Calculated properties

Experiment gives Li3PO4 (Pmn21) a highest zone-centre phonon of 1093 cm⁻¹ (powder, infrared absorption). At the GGA-PBEsol level, β-lithium phosphate (remark: without LO-TO splitting) shows a highest phonon wavenumber at q = 0 (without LO–TO splitting) of 1025 cm^-1.

According to PET-OMat-S+D3(BJ) (machine-learned potential), VAl3O6 [R3] (remark: without LO-TO splitting) has a highest phonon wavenumber at q = 0 (without LO–TO splitting) of 714 cm^-1.

According to GGA-PBEsol, Sr2TiIrO6 [P4/mmm] (remark: without LO-TO splitting) has a highest phonon wavenumber at q = 0 (without LO–TO splitting) of 798 cm^-1.

According to SevenNet-0 (machine-learned potential), RuNbO4 [Cmmm] (remark: without LO-TO splitting) has a highest phonon wavenumber at q = 0 (without LO–TO splitting) of 618 cm^-1.

In experiments on AgBr (Fm-3m), the highest zone-centre phonon is 85 cm⁻¹ (25 K, far-infrared reflection). At the GGA-PBEsol level, wurtzite AgBr [P63mc] (remark: without LO-TO splitting) shows a highest phonon wavenumber at q = 0 (without LO–TO splitting) of 147 cm^-1.

According to r²SCAN, B2 YRh [Pm-3m] (remark: without LO-TO splitting) has a highest phonon wavenumber at q = 0 (without LO–TO splitting) of 146 cm^-1.

At the EAM (force field) level, CoFe2Ni [P4/mmm] (remark: without LO-TO splitting) shows a highest phonon wavenumber at q = 0 (without LO–TO splitting) of 301 cm^-1.

According to SevenNet-0 (machine-learned potential), Au2PtSn [Fm-3m] (remark: without LO-TO splitting) has a highest phonon wavenumber at q = 0 (without LO–TO splitting) of 86 cm^-1.

According to GGA-PBE, ZrGa2-type TiAl2 (+2% uniaxial strain along [010]) (remark: without LO-TO splitting) has a highest phonon wavenumber at q = 0 (without LO–TO splitting) of 346 cm^-1.

At the GGA-PBE level, fluorite-type platinum dialuminide [Fm-3m] (remark: without LO-TO splitting) shows a highest phonon wavenumber at q = 0 (without LO–TO splitting) of 287 cm^-1.

According to GGA-PBE, a 2D slab of NbSSe (-0.75% biaxial strain in its plane) (remark: without LO-TO splitting) has a highest phonon wavenumber at q = 0 (without LO–TO splitting) of 367 cm^-1.

According to rigid-ion Morse (force field), ordered Mg0.75Zn0.25O [R-3m] (-0.5% uniaxial strain along [11-20]) (remark: without LO-TO splitting) has a highest phonon wavenumber at q = 0 (without LO–TO splitting) of 719 cm^-1.

Experimentally, Li2CO3 (C2/c) has a highest zone-centre phonon of 1468 cm⁻¹ (powder, ATR infrared spectroscopy). According to GGA-PBE, lithium carbonate [C2/m] (remark: without LO-TO splitting) has a highest phonon wavenumber at q = 0 (without LO–TO splitting) of 1447 cm^-1.

At the PET-OMat-S (machine-learned potential) level, MgGeN2 [P3m1] (remark: without LO-TO splitting) shows a highest phonon wavenumber at q = 0 (without LO–TO splitting) of 787 cm^-1.

At the PET-OMAD-S (machine-learned potential) level, cubic perovskite CaMoO3 [Pm-3m] (remark: without LO-TO splitting) shows a highest phonon wavenumber at q = 0 (without LO–TO splitting) of 685 cm^-1.

At the GGA-PBE level, Mg2ZnO3 [Immm] (remark: without LO-TO splitting) shows a highest phonon wavenumber at q = 0 (without LO–TO splitting) of 476 cm^-1.

At the MACE-MPA-0 (machine-learned potential) level, ordered InP0.5As0.5 [R-3m] (remark: without LO-TO splitting) shows a highest phonon wavenumber at q = 0 (without LO–TO splitting) of 187 cm^-1.

At the SevenNet-0 (machine-learned potential) level, Sc2BiAlO6 [P-6m2] (remark: without LO-TO splitting) shows a highest phonon wavenumber at q = 0 (without LO–TO splitting) of 836 cm^-1.

At the r²SCAN level, full-Heusler VFe2Al (-4.5% uniaxial strain along [001]) (remark: without LO-TO splitting) shows a highest phonon wavenumber at q = 0 (without LO–TO splitting) of 434 cm^-1.

Measurements on Ge (Fd-3m) find a highest zone-centre phonon of 300 cm⁻¹ (at room temperature, by Raman spectroscopy, on intrinsic Ge). According to RPBE, germanium-I (remark: without LO-TO splitting) has a highest phonon wavenumber at q = 0 (without LO–TO splitting) of 271 cm^-1.

According to PET-MAD-S 1.6 (machine-learned potential), InGaPSb [Pmm2] (-1.6% biaxial strain in the (010) plane) (remark: without LO-TO splitting) has a highest phonon wavenumber at q = 0 (without LO–TO splitting) of 312 cm^-1.

According to MACE-MPA-0 (machine-learned potential), YRu3AlSi [P63/mmc] (remark: without LO-TO splitting) has a highest phonon wavenumber at q = 0 (without LO–TO splitting) of 366 cm^-1.

At the GFN1-xTB (tight binding) level, ordered Al0.5Ga0.5P [P-4m2] (-2.25% uniaxial strain along [110], other dimensions held) (remark: without LO-TO splitting) shows a highest phonon wavenumber at q = 0 (without LO–TO splitting) of 386 cm^-1.

At the SevenNet-0 (machine-learned potential) level, HfSiC2 [P63mc] (remark: without LO-TO splitting) shows a highest phonon wavenumber at q = 0 (without LO–TO splitting) of 795 cm^-1.